[PET-MAD-S 1.6 (machine-learned potential)] Cd4Te3Se (P-43m), +0.8% biaxial strain in the (001) plane: elastic strain energy = 0.471 meV per atom, mean biaxial stress (tension positive) = 0.281 GPa
[HISS] trigonal sodium hexafluoroiridate(IV) (P-31m, trigonal), pressurized to 2.5 GPa: net spin moment = 0.11 μB per atom
[r2SCAN+D4] tetragonal Fr2AsOF5 (I4mm, tetragonal), uniaxial strain ∥ [110]: -0.8%: CBM effective mass = 0.66 m_0
[rev-vdW-DF2] monoclinic Pt2Ti2MoWS12 (C2, monoclinic): formation energy = -0.78 eV per atom
[DFT-PBEsol] triclinic C12H12Cl4N2Ni (P-1, triclinic), lattice parameters set to C12H12Cl4N2Pd values: CBM effective mass = 1.01 m_0
[rVV10] L12 Pt3Ge: calculated band gap E_g = 0.00 eV
[SevenNet-l3i5 (machine-learned potential)] tetragonal Yb2PdPtSb2 (P-4m2, tetragonal): cell volume per atom = 24.2 Å^3/atom
[LAK] tetragonal V6MoFe (P4/mmm, tetragonal): calculated band gap E_g = 0.00 eV
[r2SCAN+D3(BJ)] chloranil (C6Cl4O2), ε_biax = +1.5% in the (001) plane: calculated band gap E_g = 1.58 eV
[PET-OMat-S (machine-learned potential)] cubic SrCo3V4O12 (Im-3, cubic) (remark: without LO-TO splitting): highest phonon wavenumber at q = 0 (without LO–TO splitting) = 697 1/cm
[hybrid DFT (HSE06)] Fe4N3 (I4/mmm), spins alternating (110) planes (remark: doubtful: the run may have ended in a false, metastable or unconverged electronic or spin state): highest spin moment of any atom = 2.954 μB
[PET-OMat-S (machine-learned potential)] D03 triiron silicide, uniaxial strain ∥ [001]: -2.4%: cell volume per atom = 10.8 Å^3/atom; vs observed: unstrained Fe3Si (Fm-3m): volume 11.24 Å³/atom (diffraction)